Lattice constant a, by material and method

### EuSe2 (I4/mcm)
| source | value | notes |
|---|---|---|
| experiment | 6.396 Å | tetragonal, single crystal, 273 K, single-crystal X-ray diffraction |
| PBE0 | 6.406 Å | calculated |
| PBEsol | 6.242 Å | calculated |
| LDA | 6.177 Å | calculated |
| HSE06 | 6.403 Å | calculated |
| r2SCANh | 6.395 Å | calculated |
| PBE | 6.372 Å | calculated |
| r2SCAN | 6.372 Å | calculated |
| AM05 | 6.255 Å | calculated |

### cubic AlV2O4
| source | value | notes |
|---|---|---|
| experiment | 8.192 Å | diffraction |
| r2SCAN | 8.292 Å | calculated |
| LDA | 8.04 Å | calculated |

### zavaritskite (BiOF)
| source | value | notes |
|---|---|---|
| experiment | 3.75 Å | tP6 |
| r2SCAN | 3.746 Å | calculated |
| PBEsol | 3.97 Å | calculated |

### ZrNi2Al5 (I4/mmm)
| source | value | notes |
|---|---|---|
| experiment | 4.01 Å | tetragonal |
| r2SCAN | 3.996 Å | calculated |